Computed values

crystal, symmetry, system, observed, theory, result
monoclinic Ba2Cu2O10PtSrY2, No. 12, -, -, r2SCAN+U, quadrupole coupling size (Cu) 43.9 MHz; highest NQR line (Cu) 22.0 MHz
cubic Mg2NNa2O9P3, No. 198, -, -, r2SCAN, nearest neighbours (P–O) 1.52 Å; nearest neighbours (P–N) 1.75 Å; nearest neighbours (Mg–O) 2.01 Å; nearest neighbours (Na–O) 2.31 Å
monoclinic FHfKSe2, No. 11, -, -, r2SCAN+rVV10 shifted to the HSE06 gap, calculated onset above band gap 0.38 eV; onset of direct absorption at 10 per μm 2.53 eV; direct absorption at 589 nm 0.00 per μm; efficiency of an ideal solar cell 0.5 μm thick by direct absorption 11.3 %
monoclinic Cl6FeMn, No. 12, -, -, r2SCAN+U+rVV10, mean electron effective mass 2.30 m_e
orthorhombic MgNa2Te2, No. 72, -, -, r2SCAN+rVV10, mean electron effective mass 0.23 m_e
triclinic C16H17ClO4, No. 2, -, -, r2SCAN+rVV10, mean Bader basin volume (C) 9.7 Å³; mean Bader basin volume (H) 6.6 Å³; mean Bader basin volume (O) 13.9 Å³; mean Bader basin volume (Cl) 30.3 Å³
orthorhombic GaMgSnY, No. 47, 119Sn Mössbauer effect, -, r2SCAN, isomer shift against CaSnO3 or SnO2 (Sn) 2.00 mm/s; quadrupole splitting (Sn) -1.39 mm/s; field gradient Vzz (Sn) 15.3 ×10²¹ V/m²; field gradient's asymmetry (Sn) 0.78
monoclinic Br3KYb, No. 8, -, -, r2SCAN+rVV10, formation energy -2.05 eV/atom
SnGe2Se3, P21/m, -, -, r2SCAN+rVV10 shifted to the HSE06 gap, refractive index at long wavelengths 4.01; electronic permittivity 16.1; refractive index at 589 nm 4.16; birefringence at long wavelengths 0.965; birefringence at 589 nm 1.067; onset of direct absorption at 1 per μm 0.57 eV
orthorhombic lithium gallium oxide, No. 33, -, "field gradient asymmetry = 0.37 (for Ga, by solid-state NMR, on a powder)", r2SCAN, field gradient Vzz (Li) -0.043 ×10²¹ V/m²; field gradient's asymmetry (Li) 0.50; quadrupole coupling size (Li) 0.042 MHz; highest NQR line (Li) 0.022 MHz; field gradient Vzz (Ga) -1.26 ×10²¹ V/m²; field gradient's asymmetry (Ga) 0.29
tetragonal Rh2YZr, No. 123, -, -, r2SCAN, states at the Fermi level 0.72 per eV per atom
monoclinic B2Ba3Se6, No. 12, -, -, r2SCAN+rVV10, volume 29.6 Å³/atom
tetragonal Al2Au7In, No. 139, -, -, r2SCAN, states at the Fermi level per eV per atom of its element (Au 5d) 0.071; states at the Fermi level per eV per atom of its element (In 5s) 0.12; states at the Fermi level per eV per atom of its element (In 5p) 0.41; states at the Fermi level per eV per atom of its element (Al 3p) 0.32
SrRh3Sn2, P6/mmm, -, -, r2SCAN, field gradient Vzz (Sn) -14.9 ×10²¹ V/m²; field gradient's asymmetry (Sn) 0.00
tetragonal NpO6ScTi, No. 102, -, -, HSE06, calculated least direct gap 3.11 eV
orthorhombic BiMg2Pd, No. 51, -, -, r2SCAN, plasma frequency 5.78 eV; rms Fermi velocity 8.66 ×10⁵ m/s; resistivity times mean free path 14.1 ×10⁻¹⁶ Ω m²; lowest plasma frequency 4.54 eV; highest plasma frequency 7.15 eV; resistivity times mean free path along best axis 10.4 ×10⁻¹⁶ Ω m²
triclinic C10H28Cl2N2O2S2, No. 2, -, -, r2SCAN+rVV10 shifted to the HSE06 gap, refractive index at 589 nm (at 18° from b) 1.61; refractive index at 589 nm (at 33° from c) 1.65; refractive index at 589 nm (at 43° from a) 1.68
tetragonal AgAu2CuPd4, No. 123, -, -, r2SCAN, absorption of a small sphere in water (400 to 700 nm) 21 μm²/μm³; absorption of a small sphere in water (700 to 1350 nm) 5.1 μm²/μm³
Ca3Ag2Sn3, Cmcm, -, -, r2SCAN, plasma frequency 3.26 eV; rms Fermi velocity 5.34 ×10⁵ m/s; resistivity times mean free path 25.9 ×10⁻¹⁶ Ω m²; lowest plasma frequency 2.78 eV; highest plasma frequency 4.03 eV; resistivity times mean free path along best axis 16.9 ×10⁻¹⁶ Ω m²
monoclinic indium(III) bromide, No. 12, -, -, r2SCAN+rVV10, electron mass within layers 0.50 m_e; electron density of states mass 0.46 m_e; effective density of conduction states at 300 K 7.9e+18 per cm³; distance to the next conduction band 0.46 eV; hole mass 2.0 m_e; hole mass within layers 2.8 m_e
tetragonal Ba2NbO6Tl, No. 87, -, -, r2SCAN, mean electron effective mass 0.35 m_e
rhombohedral GeK2O6Te, No. 146, -, -, r2SCAN, nearest neighbours (Ge–O) 1.91 Å; nearest neighbours (Te–O) 1.94 Å; nearest neighbours (K–O) 2.55 Å
orthorhombic Fe2Sn, No. 62, -, -, r2SCAN, plasma frequency 4.55 eV; rms Fermi velocity 3.82 ×10⁵ m/s; resistivity times mean free path 12.9 ×10⁻¹⁶ Ω m²; lowest plasma frequency 4.33 eV; highest plasma frequency 4.92 eV; resistivity times mean free path along best axis 11.9 ×10⁻¹⁶ Ω m²
TiMo3N4, Pm-3m, -, -, r2SCAN, quadrupole coupling size (Mo) 2.01 MHz; highest NQR line (Mo) 0.581 MHz
hexagonal IrSi3Y2, No. 194, -, -, r2SCAN, interband ε2 (0.5 eV) 32; interband ε2 (0.75 eV) 33; interband ε2 (1 eV) 22; interband ε2 (1.25 eV) 18; interband ε2 (1.5 eV) 23; interband ε2 (2 eV) 18
cubic GaPdRhZn, No. 216, -, -, r2SCAN, nearest neighbours (Pd–Zn) 2.61 Å; nearest neighbours (Rh–Ga) 2.61 Å; nearest neighbours (Rh–Zn) 2.61 Å
orthorhombic CaInP, No. 62, -, -, r2SCAN+rVV10, mean Bader basin volume (Ca) 14.5 Å³; mean Bader basin volume (In) 29.9 Å³; mean Bader basin volume (P) 31.4 Å³
tetragonal MnNiP2Sc, No. 119, -, -, r2SCAN, plasma frequency 1.86 eV; rms Fermi velocity 2.46 ×10⁵ m/s; resistivity times mean free path 36.3 ×10⁻¹⁶ Ω m²; lowest plasma frequency 1.34 eV; highest plasma frequency 2.07 eV; resistivity times mean free path along best axis 28.9 ×10⁻¹⁶ Ω m²
Sc6CO5, C2/m, -, -, r2SCAN, formation energy -2.87 eV/atom
rhombohedral Au2CuSr, No. 166, -, -, r2SCAN, absorption of a small sphere in water (400 to 700 nm) 25 μm²/μm³; absorption of a small sphere in water (700 to 1350 nm) 4.1 μm²/μm³
rhombohedral AsCaClYb, No. 160, -, -, r2SCAN+rVV10, quadrupole coupling size (As) 34.2 MHz; highest NQR line (As) 17.1 MHz; field gradient Vzz (Cl) -2.95 ×10²¹ V/m²; field gradient's asymmetry (Cl) 0.00; quadrupole coupling size (Cl) 5.82 MHz; highest NQR line (Cl) 2.91 MHz
monoclinic Cl4KLiZn, No. 11, -, -, r2SCAN+rVV10 shifted to the HSE06 gap, refractive index at 589 nm (along b) 1.67; refractive index at 589 nm (at 9° from a) 1.69; refractive index at 589 nm (nearly perpendicular to the ab plane) 1.70